Simulation summary

PBEsol run on PdSe2 (palladium diselenide) (space group Pa-3, no. 205) finished: bulk modulus B_0 = 95 GPa
AM05 run on Pt4In5Ga3 (space group P-43m, no. 215) (remark: doubtful) finished: average DOS within approximately ±0.4 eV of the Fermi level = 0.363 states/eV per atom
PBE run on InAlN2 (space group Cm, no. 8) finished: theoretical direct band gap = 1.107 eV [experimental value: Al0.5In0.5N (alloy, wurtzite, P63mc): optical gap = 2.56 eV (film, sputtered on sapphire, degenerate n-type 10^20-10^21 cm-3, Burstein-Moss shifted)]
vdW-DF run on hcp zinc (space group P63/mmc, no. 194), biaxially strained by +1.5% in the (11-20) plane (remark: without LO-TO splitting) finished: ω_max(Γ) = 237 1/cm [experimental value: unstrained Zn (hcp, P63/mmc): highest zone-centre phonon = 4.57 THz (80 K, Γ3+ mode)]
PBEsol run on β′-AgZn, +2% [111] uniaxial strain, lateral dimensions fixed finished: average DOS within approximately ±0.2 eV of the Fermi level = 0.246 states/eV per atom, ⟨v_F⟩ = 14.51 10⁵ m/s, strain energy = 3.873 meV atom⁻¹, uniaxial tensile stress (negative in compression) = 3.925 GPa
LDA run on 2H-tungsten diselenide, biaxially strained by -1.2% in the (0001) plane finished: theoretical energy gap = 0.9 eV [experimental value: unstrained WSe2 (2H, P63/mmc): band gap = 1.2 eV]
PET-MAD-S 1.6 (machine-learned potential) run on Sr2TiNbO6 (space group P4/mmm, no. 123), under uniaxial strain of +0.5% in the [100] direction finished: cell volume per atom = 13 Å³ per atom
LDA (VWN) run on HfZr2TiSi8 (space group Cm, no. 8) finished: average DOS within approximately ±0.4 eV of the Fermi level = 0.267 states/eV per atom
PBE run on Ni4SiPd3 (space group Pm, no. 6), spin-restricted finished: average DOS within approximately ±0.2 eV of the Fermi level = 1.304 states/eV per atom
PBEsol run on La2CoO4 (space group I4/mmm, no. 139), biaxially strained by -1.2% in the (001) plane finished: net magnetic moment μ = 0.2 Bohr magnetons per atom
revTPSS run on TiAl (titanium aluminide) (space group Cmmm, no. 65) (remark: doubtful) finished: ⟨v_F⟩ = 3.750 10⁵ m/s
r2SCAN run on VW3 (space group Cmmm), +2.4% biaxial strain in the (010) plane (remark: without LO-TO splitting) finished: ω_max(Γ) = 250 1/cm
SCAN run on HfZrO4 (space group R-3m), at 3 GPa finished: conduction-band effective mass = 0.92 mₑ
LDA run on Zn7S6Se (space group R3m, no. 160) finished: conduction-band effective mass = 0.15 mₑ
GFN1-xTB (tight binding) run on SnSi5C6 (space group P3m1, no. 156) (remark: without LO-TO splitting) finished: ω_max(Γ) = 881 1/cm
TPSS run on NiSb (nickel antimonide) (space group Fm-3m, no. 225) finished: cell volume per atom = 18 Å³ per atom [experimental value: NiSb (P63/mmc): volume = 17.28 Å³/atom (diffraction)]